First-principles data

1. ZnAg2GeS4 (I-4), (001) biaxial strain, ε = +0.75%: PET-OMat-S (machine-learned potential) energy relative to the unstrained structure 0.444 meV atom⁻¹, average of the two in-plane principal stresses (tension taken as positive) 0.431 GPa
2. KLiBi2O6 (R3): MACE-MPA-0 (machine-learned potential) lowest optical phonon frequency at Γ (imaginary shown as negative) 87.57 cm⁻¹
3. SnSi5Ge6 (Pmm2), [010] axis strained uniaxially by +1.5%: GFN1-xTB (tight binding) energy relative to the unstrained structure 1.630 meV atom⁻¹, uniaxial stress (tension positive) 1.428 GPa
4. ordered Ga0.2Al0.8As (R3m), (0001) biaxial strain, ε = +2.4%: PET-MAD-S 1.6 (machine-learned potential) average volume per atom 23.8 Å3/atom
5. HfSiO4 (hafnium orthosilicate) (F222): PBEsol average volume per atom 18.4 Å3/atom; vs experiment: HfSiO4 (I41/amd): volume = 10.73 Å³/atom (diffraction)
6. NaRu3Si2 (P6/mmm): PET-OMat-S (machine-learned potential) ΔHf -0.07 eV/atom
7. LuYLa2O6 (P3m1), (0001) biaxial strain, ε = -3%: PBEsol average volume per atom 14.0 Å3/atom
8. Sn2InLiO6 (Pmm2): PBE0@PBE calculated lowest direct bandgap 3.187 eV
9. ordered ZnSe0.5Te0.5 (P-4m2), (100) biaxial strain, ε = -0.5%: PBE0 calculated lowest direct bandgap 2.636 eV; vs experiment: unstrained ZnSe0.5Te0.5 (alloy, F-43m): band gap = 2.12 eV
10. Sn2Cd3Se2Te3 (I4mm), under 2 GPa pressure: PBE length of lattice vector a 4.263 Å, unit-cell parameter c 30.04 Å, theoretical density 6.785 g/cm3, mean nearest-neighbor separation 2.913 Å, average Cd-site bond length (first coordination sphere) 2.964 Å
11. FeMnLa2O6 (P4/mmm): CHGNet 0.3.0 (machine-learned potential) average volume per atom 12.3 Å3/atom
12. Na6Cl5Br (Cmmm), (010) biaxial strain, ε = -1.5%: rev-vdW-DF2 harmonic mean of the directional hole effective masses 1.291 m_e